Calculated properties

- PbAt2 (P63mc), sheet, 1 layer: SCAN calculated direct gap E<sub>g</sub>,dir 2.656 eV
- SbS2 (C2/m), sheet, 2 layers: HISS calculated direct gap E<sub>g</sub>,dir 2.867 eV
- KNa<sub>2</sub>VO<sub>4</sub> (100) surface (I-42m, no. 121), 11.5 Å slab: hybrid DFT (HSE06) calculated direct gap E<sub>g</sub>,dir 5.090 eV
- Sn2Si5 (C2/m): hybrid DFT (HSE06) calculated direct gap E<sub>g</sub>,dir 0.707 eV
- Ti<sub>6</sub>CBi<sub>2</sub> (101) surface (I4/mmm, no. 139), 4.8 Å slab: hybrid DFT (HSE06) (remark: doubtful) calculated direct gap E<sub>g</sub>,dir 0.497 eV
- ZnSe (11-20) surface (R3m, no. 160), 4.0 Å slab: hybrid DFT (HSE06) calculated direct gap E<sub>g</sub>,dir 3.718 eV [measured: bulk ZnSe (F-43m): band gap = 2.6 eV (300 K)]
- BSi<sub>2</sub>P (I-42d, no. 122): DFT (PBEsol) calculated direct gap E<sub>g</sub>,dir 0.226 eV
- CaLaAsSe (11-20) surface (R3m, no. 160), 6.4 Å slab: optB88-vdW calculated direct gap E<sub>g</sub>,dir 0.238 eV
- KHgSe (C2/m, no. 12): DFT-LDA calculated direct gap E<sub>g</sub>,dir 0.705 eV
- ordered Cd<sub>0.75</sub>Hg<sub>0.25</sub>Te (11-20) surface (P3m1, no. 156), 11.5 Å slab: DFT-LDA calculated direct gap E<sub>g</sub>,dir 1.018 eV [measured: Cd0.75Hg0.25Te (alloy, F-43m): optical gap = 1.15 eV (film, electrodeposited as x = 0.72, annealed at 300 C with Hg loss, optical absorption)]
- Ba<sub>7</sub>Sb<sub>4</sub>O (010) surface (C2/m, no. 12), 8.5 Å slab: HISS+SOC calculated direct gap E<sub>g</sub>,dir 0.998 eV
- Bi<sub>2</sub>PoSe<sub>2</sub> (R3m, no. 160), 2D sheet, 2L: LDA (VWN) (remark: doubtful: the gap is so narrow that the bands may be crossed or inverted) calculated direct gap E<sub>g</sub>,dir 0.206 eV
- Ca<sub>3</sub>Ag<sub>2</sub>F<sub>8</sub> (P2/m, no. 10): HSE03+SOC calculated direct gap E<sub>g</sub>,dir 4.075 eV
- Ba<sub>2</sub>MgF<sub>6</sub> (10-10) surface (P-3m1, no. 164), 5.0 Å slab: HSE12+SOC calculated direct gap E<sub>g</sub>,dir 6.822 eV
- UN<sub>2</sub> (Fm-3m, no. 225): rSCAN calculated direct gap E<sub>g</sub>,dir 1.091 eV
- Li<sub>2</sub>O, (311) thin film, ca. 14 Å thick, outermost lithium exchanged for silver: DFT (PBEsol) calculated direct gap E<sub>g</sub>,dir 1.152 eV
- thenardite-type Cd<sub>2</sub>SiO<sub>4</sub> (001) surface, 5.9 Å slab: r2SCAN+D3(BJ)-ATM calculated direct gap E<sub>g</sub>,dir 1.851 eV
- alpha-cristobalite SiO2 (P41212), (101) surface, 4.1 Å film: hybrid DFT (HSE06) (remark: doubtful) calculated direct gap E<sub>g</sub>,dir 7.284 eV [measured: bulk SiO2 (P42/mnm): optical gap = 8.75 eV (single crystal, 290 K, optical absorption threshold)]
- ordered Mg<sub>0.25</sub>Zn<sub>0.75</sub>Te, (11-20) thin film, ca. 11 Å thick, outermost tellurium exchanged for selenium: hybrid DFT (HSE06) calculated direct gap E<sub>g</sub>,dir 2.945 eV
- Ca<sub>4</sub>GeS<sub>5</sub> (100) surface (I4, no. 79), 13.3 Å slab: hybrid DFT (HSE06) calculated direct gap E<sub>g</sub>,dir 3.111 eV
- Cd<sub>4</sub>ZnSe<sub>2</sub>Te<sub>3</sub> (010) surface (Imm2, no. 44), 4.4 Å slab: sX-LDA calculated direct gap E<sub>g</sub>,dir 2.217 eV
- InAl<sub>4</sub>PAs<sub>4</sub> (010) surface (Cm, no. 8), 4.0 Å slab: hybrid DFT (HSE06) calculated direct gap E<sub>g</sub>,dir 2.792 eV
- Sr<sub>5</sub>N<sub>2</sub>S<sub>2</sub> (110) surface (C2/m, no. 12), 13.4 Å slab: hybrid DFT (HSE06) calculated direct gap E<sub>g</sub>,dir 1.581 eV
- MgSn<sub>2</sub>Sb<sub>2</sub> (110) surface (Cmc2<sub>1</sub>, no. 36), 9.1 Å slab: HSE03 calculated direct gap E<sub>g</sub>,dir 0.339 eV
- K<sub>4</sub>AgCl<sub>5</sub> (110) surface (I4, no. 79), 13.5 Å slab: hybrid DFT (HSE06) calculated direct gap E<sub>g</sub>,dir 4.613 eV
- LiSrP (11-20) surface (P6<sub>3</sub>/mmc, no. 194), 4.3 Å slab: GW (G0W0 from r2SCAN) calculated direct gap E<sub>g</sub>,dir 1.633 eV
- BaSn<sub>2</sub>Te<sub>3</sub> (100) surface (C2/c, no. 15), 14.0 Å slab: hybrid DFT (HSE06) calculated direct gap E<sub>g</sub>,dir 1.436 eV
- Na<sub>2</sub>TiO<sub>3</sub>, (001) thin film, ≈8-Å-thick layer: optB86b-vdW calculated direct gap E<sub>g</sub>,dir 3.264 eV
- Pb2SeTe (P4/nmm): hybrid DFT (HSE06) calculated direct gap E<sub>g</sub>,dir 0.811 eV [measured: PbSe0.5Te0.5 (alloy, Fm-3m): band gap = 0.3 eV (300 K, optical gap)]
- ordered ZnS<sub>0.75</sub>Te<sub>0.25</sub> (11-20) surface (R3m, no. 160), 5.9 Å slab: r2SCAN+D3(BJ)-ATM calculated direct gap E<sub>g</sub>,dir 2.495 eV
- IrAsTe (P213): HISS calculated direct gap E<sub>g</sub>,dir 2.344 eV
- GeSbSe (C2/m, no. 12): r2SCAN+D3(BJ) calculated direct gap E<sub>g</sub>,dir 0.815 eV